| Compound | Space group | Case | Functional | Remark | Result | lab value |
|---|---|---|---|---|---|---|
| Al3PAs2 | I-4m2 | - | DFT (PBEsol) | - | compression modulus 77 GPa | - |
| B3AlN4 | P3m1, No. 156 | - | GW (G0W0 from PBE) | - | computed min. direct gap 6.647 eV | - |
| GeSi2 | C2/m, No. 12 | - | PET-OMat-S (machine-learned potential) | - | cell volume per atom 21.4 Å³ per atom | - |
| zinc aluminate spinel | - | - | PBE0@PBE | - | computed Eg 6.70 eV | - |
| hafnium tin selenide (HfSnSe4) | P-3m1, No. 164 | -0.8% biaxial strain in the (0001) plane | PBE+D3(BJ) | - | unit cell dimension a 3.742 angstrom; c-axis length 12.24 angstrom; D_calc 6.859 g/cm³; mean distance to the closest neighbouring atom 2.688 angstrom; smallest first-neighbour distance of tin 2.703 angstrom; longest Sn bond length in the first coordination shell 2.703 angstrom | - |
| ordered TiSi0.5Ge0.5 | Pmmm, No. 47 | - | DFT (PBE) | - | cell volume per atom 15.5 Å³ per atom | - |
| cubic lead(II) zirconate | Pm-3m, No. 221 | - | DFT (r2SCAN) | doubtful: it includes the strain energy of another functional's geometry | formation energy per atom -2.67 eV per atom | - |
| Mn3Sn intermetallic | P6_3/mmc, No. 194 | - | MACE-MPA-0 (machine-learned potential) | - | cell volume per atom 13.9 Å³ per atom | - |
| In6As3SbP2 | P31m, No. 157 | -3% uniaxial strain along [0001], other dimensions held | DFT (PBEsol) | - | strain energy 8.714 meV/atom; uniaxial stress (tension positive) -3.405 GPa | - |
| GeSi2O6 | C222, No. 21 | - | PW91 | - | me* 1.29 m_e | - |
| Fe2Co2Pd3Ni intermetallic | P2/m, No. 10 | -0.8% biaxial strain in the (001) plane | DFT (PBE) | - | cell volume per atom 12.9 Å³ per atom | - |
| ordered Hg0.5Zn0.5S | P2, No. 3 | - | MACE-MPA-0 (machine-learned potential) | - | cell volume per atom 21.1 Å³ per atom | - |
| VN (vanadium(III) nitride) | P6_3mc, No. 186 | at 9 GPa | BLYP | - | cell volume per atom 10.7 Å³ per atom | VN (Fm-3m) at ambient pressure: volume 8.79 Å³/atom (diffraction) |
| Fe8PtNi3 intermetallic | P-3m1, No. 164 | - | MACE-MPA-0 (machine-learned potential) | - | cell volume per atom 12.3 Å³ per atom | - |
| strontium cadmium molybdenum sulfide (Sr2CdMoS6) | I4/m, No. 87 | - | DFT (PBEsol) | - | cell volume per atom 22.0 Å³ per atom | - |
| NaCrO2 (sodium chromium oxide) | C2/m, No. 12 | at 8 GPa | revTPSS | - | net spin moment 0.00 μB per atom | - |
| α-trisilicon tetranitride | - | +1.5% shear strain between [11-20] and [0001] | DFT (PBE) | - | computed min. direct gap 4.700 eV | unstrained Si3N4 (P31c): optical gap 5.6 eV (powder, diffuse reflectance edge) |
| ordered Sn0.5Ge0.5Se2 | P2/m, No. 10 | +1.5% biaxial strain in the (100) plane | PBE+D3(BJ) | doubtful | DOS within ~0.2 eV of EF 0.172 states/eV per atom; strain energy 3.484 meV/atom | - |
| ordered Sc0.6In0.4N | I4/mmm, No. 139 | - | PET-OMat-S (machine-learned potential) | - | lowest q = 0 optical phonon frequency ν_opt (minus sign if imaginary) 102.8 cm⁻¹ | - |
| LaAgOSe | P3m1 | on the lattice of LaAgOTe | DFT (PBEsol) | - | mean distance to the closest neighbouring atom 2.482 angstrom; average nearest-neighbor distance at the 3-coordinate Se site 2.537 angstrom | - |
| ordered In0.5Ga0.5S0.75Te0.25 | - | two-dimensional crystal | hybrid DFT (HSE06) | - | E_vac − E_CBM 4.08 eV | - |
| ScInN2 | R-3m | at 12 GPa | DFT (PBEsol) | - | cell volume per atom 11.3 Å³ per atom | - |
| Cu3AsSe3S | R3m, No. 160 | - | DFT (LDA) | - | computed Eg 0.00 eV | - |
| ordered Sn0.5Ge0.5O2 | I4_1/a, No. 88 | - | DFT (LDA) | - | computed min. direct gap 0.712 eV | - |